With CHGNet 0.3.0 (machine-learned potential), we obtain for InNbO4 (indium niobate) in Cmmm, no. 65 (+2% biaxial (001) strain at constant perpendicular cell length) a strain energy per atom of 9.573 meV/atom and a mean in-plane stress σ_∥ (positive = tensile) of 5.448 GPa.
With PET-OMAD-S (machine-learned potential), we obtain for Ta2CS in R-3m, no. 166 ((10-10) biaxial strain, ε = -3.6%) an average volume per atom of 13.0 Å³/atom.
Calculations on Sn2GeSiO8 in Cmm2 with LDA yield a hole conductivity effective mass (directional harmonic mean) of 1.426 m₀.
Calculations on pyrochroite MnH2O2 in P-3m1 with LDA (remark: not the ground state) yield a computed band gap of 0.55 eV.
With GGA-PBE, we obtain for AuSn2 in Fm-3m a near-Fermi-level density of states (DOS, window half-width ≈ 0.2 eV) of 0.539 states/eV per atom.
Calculations on TaPtSe2Te2 in P2/m, no. 10 with PBE+D3(BJ) yield a mean distance between the tantalum site and the 6 closest atoms of 2.722 Å.
Calculations on InAgF2Cl2 in P4mm, no. 99 with PBE+D3(BJ) yield an average volume per atom of 18.2 Å³/atom.
With GGA-PBE, we obtain for InAlAsSb in Pmm2, no. 25 (same cell size and shape as InAlPSb) a bulk modulus B_0 of 64 GPa.
Calculations on RbCaBr2I in Pmma, no. 51 with AM05 yield an electron effective mass m* of 0.34 m₀.
Calculations on Pb2ZrSnO6 in P4/mmm, no. 123 (at p = 16 GPa) with r²SCAN yield a hole conductivity effective mass (directional harmonic mean) of 0.481 m₀.
With GGA-PBEsol, we obtain for LaB6 in Pm-3m (+1.5% uniaxial strain along [001]) an average volume per atom of 10.2 Å³/atom. As measured, unstrained LaB6 (Pm-3m) has a volume of 10.26 Å³/atom (diffraction).
Calculations on Pt (platinum) with GGA-PBE yield an average volume per atom of 15.6 Å³/atom. In experiments on it, the volume is 15.09 Å³/atom (diffraction).